Simulation summary

GeBrF [P2_12_12_1, #19]
functional: HSE06
calculated direct gap Eg^dir: 3.94 eV

K2Pb(OH)6 [R-3]
functional: r2SCAN+rVV10
ΔHf: -1.3 eV atom⁻¹

chromium(VI) oxide [Ama2, #40]
functional: r2SCAN+rVV10
chain–chain binding energy E_bind: 137 meV/Å

Ba2PtBi2 [Immm, #71], wavelength: 633, thickness: 10
functional: PBEsol, for the best-conducting or the mean polarisation
remark: above a zero of ε1 at 0.55 eV that is too damped to count
lowest plasmon resonance energy (max-conductivity or avg. polarization): 9.15 eV

LiIrGa2 [Fm-3m]
functional: r2SCAN
density ρ: 10.27 g/cm³
atomisation energy per atom: 4.13 eV atom⁻¹
D(EF): 0.36 per eV per atom

La4Sn3Sb8 [Amm2, #38]
functional: r2SCAN+rVV10
ΔHf: -0.9 eV atom⁻¹

Sm4O4S3 [Amm2, #38]
functional: r2SCAN
ε_inf: 5.48
lowest zone-centre optical mode frequency: 85 1/cm
max. Gamma-point phonon frequency (incl. LO/TO splitting): 549 1/cm
average polar-mode frequency ⟨ω⟩: 148 1/cm

L12 lanthanum tristannide
functional: r2SCAN
V/N: 28 Å3/atom
experiment: volume 27.17 Å³/atom (diffraction)

Au2BrCl [Pmma], temperature: 300, carriers: holes, doping: 19
functional: r2SCAN's bands with HSE06's correction to the gap (with spin-orbit coupling)
calculated electronic band gap Eg with SOC included: 2.51 eV

SrCaTi2O6 [Pmn2_1, #31]
functional: r2SCAN+rVV10
density ρ: 4.62 g/cm³
E_compound − E_competing phases: 14 meV/atom
atomisation energy per atom: 6.61 eV atom⁻¹

RbVF6 [R-3, #148]
functional: HSE06
calculated band gap: 5.2 eV

PtI4 [Cmmm]
functional: r2SCAN with spin-orbit coupling
signed inversion gap at the r2SCAN level (positive if normal, negative if inverted): 0.16 eV

Y2MgCdSn2 [Immm, #71], spin-unpolarized
functional: r2SCAN
ΔHf: -0.7 eV atom⁻¹

Ca4Pd7Ge6 [Im-3m, #229]
functional: r2SCAN
net magnetic moment μ: 0.0 Bohr magnetons per atom

La2Ni3 [Cmce, #64]
functional: r2SCAN
V/N: 19 Å3/atom
experiment: volume 19.68 Å³/atom (diffraction)

PdSb5 [P-3m1, #164], spin-unpolarized
functional: r2SCAN
density ρ: 7.57 g/cm³
atomisation energy per atom: 2.85 eV atom⁻¹
D(EF): 0.50 per eV per atom

Pd3SnPo [P-6m2, #187]
functional: r2SCAN
V/N: 20 Å3/atom

potassium fluoroborate [F-43m, #216]
functional: HSE06
calculated band gap: 9.3 eV

WMoTe4 [P-6m2, #187]
functional: a calculation of effective masses (r2SCAN on HSE06+D3's structure, without spin-orbit coupling)
average effective mass of holes: 0.76 m₀
m*_DOS,e: 1.69 m₀
smallest principal value of the conduction-band effective mass tensor: 0.50 m₀
maximum directional electron effective mass: 0.54 m₀
CB to CB+1 separation ΔE at the CBM k-point: 0.68 eV
DOS effective mass md* for holes: 1.32 m₀

CdZnSi2As4 [P222_1, #17]
functional: HSE06
calculated band gap: 1.6 eV

Li2CuAlSi2 [P-4m2, #115]
functional: phonons alone in r2SCAN, at 300 K
r2SCAN electron mean free path at 300 K: 11.5 nm

Ba3Al2Si2 [Immm]
functional: r2SCAN
lowest principal value of ρe-ph at 300 K from the r2SCAN functional: 42.66 uOhm cm

NaScCr2O8 [C2/m, #12]
functional: r2SCAN
density ρ: 2.94 g/cm³
atomisation energy per atom: 5.23 eV atom⁻¹

Sb2O2ICl [P-1]
functional: an independent-particle absorption spectrum (r2SCAN, shifted to HSE06's gap)
calculated optical absorption edge minus bandgap: 0.00 eV